Calculated properties

r2SCAN run on YSc2Si2 (P4/mbm) finished: E_f = -0.67 eV per atom
LDA run on NaCdPb2 (I4/mmm) finished: E_f = -0.10 eV per atom
r²SCAN+rVV10 run on K2FeGaO4 (I-4) finished: E_f = -1.92 eV per atom
r2SCAN run on Re3PS3 (P-1) finished: E_f = -0.53 eV per atom
HSE06 run on BaZnGeO4 (P63) finished: E_f = -2.14 eV per atom
PBE run on Cs2TlGaF6 (Fm-3m) finished: E_f = -2.59 eV per atom
r2SCAN run on Sc2Pd3AgSi4 (P4/nmm) finished: E_f = -0.70 eV per atom
r2SCAN run on YCuS2 (P21/c) finished: E_f = -1.60 eV per atom
r2SCAN run on NaCuFe2S4 (I-42m) finished: E_f = -0.67 eV per atom
r2SCAN run on Zn3CoO4 (P3m1) finished: E_f = -1.50 eV per atom
PBE run on Li2SiO3 (Cmc21) finished: E_f = -2.53 eV per atom; vs measured: formation enthalpy = -1648.5 kJ/mol (298 K)
r2SCAN run on RbSrTe4 (P4/nbm) finished: E_f = -1.02 eV per atom
HSE06 run on Ag3AsO4 (P-43n) finished: E_f = -0.68 eV per atom; vs measured: formation enthalpy = -634 kJ/mol, or -0.821 eV per atom (at 298 K)
r²SCAN+U run on Li2MgF4 (C2/m) finished: E_f = -3.43 eV per atom
r2SCAN run on CuZn2GaSe4 (Pmn21) finished: E_f = -0.70 eV per atom
PBE run on Mg2TeSe (I-42d) finished: E_f = -1.06 eV per atom
r2SCAN run on BaPd2P (P4/nmm) finished: E_f = -0.90 eV per atom
r2SCAN run on Ba2CrCd2Sb2O2 (I4/mmm) finished: E_f = -1.41 eV per atom
PBE run on cobalt pentlandite (Co9S8) finished: E_f = -0.48 eV per atom; vs measured: formation enthalpy = -192 kcal/mol, or -0.49 eV/atom (298 K)
PBE run on Na2Cr2O7 (P-31m) finished: E_f = -1.89 eV per atom; vs measured: Na2Cr2O7 (P-1): formation enthalpy = -1978.6 kJ/mol (298 K)
r²SCAN+U run on LiV2O4 (C2/m) finished: E_f = -2.42 eV per atom
r2SCAN run on LaNiSi3 (I4mm) finished: E_f = -0.67 eV per atom
PBE run on LiBeN (Pnma) finished: E_f = -0.79 eV per atom
r2SCAN run on Ba4Ta2WMoO12 (I41/amd) finished: E_f = -2.94 eV per atom
r2SCAN run on Ba2Pt8Ag2Zn7 (C2/m) finished: E_f = -0.57 eV per atom
HSE06 run on Cu3BS3 (R3c) finished: E_f = -0.35 eV per atom
r²SCAN+rVV10 run on Mn3NiN (P4/nmm) finished: E_f = -0.39 eV per atom
PBE run on MnVO3 (R3c) finished: E_f = -1.95 eV per atom
r²SCAN+rVV10 run on Tl2InReO6 (Fm-3m) finished: E_f = -1.51 eV per atom
r²SCAN+rVV10 run on Rb5S2Cl (P212121) finished: E_f = -1.47 eV per atom
PBE run on Li2UN2 (I41/amd) finished: E_f = -0.76 eV per atom
HSEsol run on Sc2BrCl2 (C2/m) finished: E_f = -1.83 eV per atom